crystal, space group, case, functional, remark, highest-frequency Γ mode without LO–TO splitting [cm^-1], observed
Ga₂S₂Te, I4₁md, +3.6% (001) biaxial strain, PBEsol, without LO-TO splitting, 367, -
Al₃Te₄, Fd-3m, at the lattice parameters of In₃Te₄, r²SCAN, without LO-TO splitting, 246, -
PbTiBa₂O₆, P4/mmm, -, MACE-MPA-0+D3(BJ) (machine-learned potential), without LO-TO splitting, 669, -
C, -, sheet, PET-OMat-S (machine-learned potential), without LO-TO splitting, 1554, -
Al₃SbAs₂, P3m1, shear strain of +6.75% between the [11-20] and [1-100] directions, PET-OMat-S (machine-learned potential), without LO-TO splitting, 352, -
WSe3, P4/mbm, -, LDA, without LO-TO splitting, 337, -
ZnGa₃, Pm-3m, -, PET-OMat-S (machine-learned potential), without LO-TO splitting, 130, -
PtIr, R-3m, +3% (10-10) biaxial strain, PBEsol, without LO-TO splitting, 175, -
SnSiO₄, Cmmm, "under biaxial strain of -1.5% in the (001) plane, other dimensions fixed", PET-MAD-S 1.6 (machine-learned potential), without LO-TO splitting, 893, -
hcp Co, -, -, EAM (force field), without LO-TO splitting, 321, -
InAl2Sb3, P3m1, "+1.5% uniaxial strain along [1-100], other dimensions held", PET-OMAD-S (machine-learned potential), without LO-TO splitting, 311, -
PtRuZrSi₂, I-4m2, -, PET-OMat-S (machine-learned potential), without LO-TO splitting, 532, -
MoZrSi₂, R-3m, -, PBE, without LO-TO splitting, 348, -
AlNi, P2₁3, at the lattice parameters of PtAl, PET-OMAD-S (machine-learned potential), without LO-TO splitting, 282, -
Al₂AsSb, P4/mmm, at a pressure of 1 GPa, LDA, without LO-TO splitting, 280, -
GeSi₃, P3m1, -1.5% (0001) biaxial strain, GFN1-xTB (tight binding), without LO-TO splitting, 466, "Si0.75Ge0.25 (diamond-type random alloy, Fd-3m): highest zone-centre phonon 502 cm⁻¹ (film, 300 K, Raman scattering)"
CuAu-ordered AlInAs2, P-4m2, -, PET-OMAD-S (machine-learned potential), without LO-TO splitting, 339, -
SnSi₃, P-4m2, -, GFN1-xTB (tight binding), without LO-TO splitting, 455, -
ZrNb7N8, Pmmm, -, PET-OMAD-S (machine-learned potential), without LO-TO splitting, 613, -
Zn₂Mg₂SeTe₃, Pmm2, shear strain of +1.8% between the [001] and [010] directions, PBE, without LO-TO splitting, 277, -
In3GaSe4, P3m1, -, PBE+D3(BJ), without LO-TO splitting, 256, -
VN, P6₃/mmc, -1% (0001) biaxial strain, PBEsol, without LO-TO splitting, 727, -
SnInTe₂, P4/mmm, -1% (001) biaxial strain, LDA, without LO-TO splitting, 103, -
Ti₂SiGe, Pmmm, -, PBE, without LO-TO splitting, 354, -
InN, F-43m, -1.5% uniaxial strain along [110], GFN1-xTB (tight binding), without LO-TO splitting, 428, "InN (F-43m): highest zone-centre phonon 457 cm⁻¹ (film, Raman scattering)"
In₂CaLi, F-43m, -, MACE-MPA-0 (machine-learned potential), without LO-TO splitting, 245, -
Ga₂TeSe, -, "sheet, uniaxial ε = +1% along the shortest lattice translation", PBE, without LO-TO splitting, 277, -
Ca3Fe2O6, I4/mmm, -, PET-OMat-S (machine-learned potential), without LO-TO splitting, 670, -
Mo₈ZrHf₃, R3m, -, PET-OMAD-S (machine-learned potential), without LO-TO splitting, 327, -
Hg₅S₄Se, Cm, -, MACE-MPA-0 (machine-learned potential), without LO-TO splitting, 255, -
Ni2Ag3Cu2Ga, Pmmm, -, PET-OMat-S (machine-learned potential), without LO-TO splitting, 219, -
CuYOS, P-6m2, -, PBEsol, without LO-TO splitting, 478, -